First-principles data

When Sr3PBr3 (Pm-3m) is calculated with PBEsol, the calculated band-gap energy is 1.36 eV.
We ran HSE06 on LaAgOSe (P4/nmm, tetragonal) (+1% uniaxial strain along [001]) and found that its calculated band-gap energy is 2.16 eV.
When RbLuS2 (P63/mmc, hexagonal) is calculated with PBEsol, the calculated band-gap energy is 2.13 eV. When RbLuS2 (R-3m) is measured, the band gap is 4.0 eV (doped, band edge in photoluminescence excitation).
We ran SCAN0 on ordered Zn0.5Cd0.5Se (P-4m2, tetragonal) and found that its calculated band-gap energy is 2.68 eV. When Zn0.5Cd0.5Se (alloy, F-43m) is measured, the band gap is 2.1 eV (experimental value quoted from Adachi's 2009 compilation).